DFT results

r2SCAN meta-GGA run on Au2Lu (I4/mmm) finished: energy required to separate the solid into free neutral atoms = 4.64 eV/atom
GGA-PBEsol run on C15 Mo2Zr (Fd-3m) finished: ΔEf = -0.13 eV/atom [experimental value: formation enthalpy = -17.4 kJ/mol (powder, high-temperature direct synthesis calorimetry)]